First-principles data

Formula, Symmetry, System, measured, Theory, Remark, Result
CeIn3RhZn2, P-4m2, -, -, MACE-MPA-0 (machine-learned potential), -, Voigt–Reuss–Hill shear modulus 37.43 GPa; E_VRH 94.86 GPa; elastic stiffness c11 113.2 GPa; elastic stiffness c12 34.02 GPa; elastic stiffness c13 53.33 GPa; elastic stiffness c33 104.0 GPa
MoS2Se2W, -, "nanosheet, uniaxial strain of +3.2% parallel to the shortest primitive vector", -, PBE, -, lowest Γ-point phonon frequency excluding acoustic modes (imaginary reported as negative) 112.9 cm^-1
Al4AsGa4N7, Pm, at 4.5 GPa, -, PBE+D3, -, DOS within ~0.4 eV of EF 0.054 states/eV per atom
zinc-blende CdS, F-43m, -, "band gap 2.5 eV (cubic, direct)", B3PW91, -, computed Eg^dir 2.336 eV
MgPbSe2, P3m1, -, -, PBEsol, -, "mass density 5.111 g/cm3; average nearest-neighbor distance ⟨dNN⟩ 2.662 angstrom; a-axis lattice constant 4.271 angstrom; length of lattice vector c 8.008 angstrom; ⟨dNN⟩ (Mg site, 4-fold coordination) 2.592 angstrom"
rock-salt TaC, Fm-3m, -, bulk modulus 344 GPa (room-temperature experiment of Brown et al. 1966), WC, -, incompressibility 343 GPa
C2Ge2PbSi3, P3m1, -, -, PBEsol, -, DOS within ~0.2 eV of EF 0.144 states/eV per atom
LiNRu, P6_3mc, under biaxial strain of +1.6% in the (0001) plane, -, PBE, without LO-TO splitting, maximum zone-center phonon frequency (no LO-TO splitting) 603 cm^-1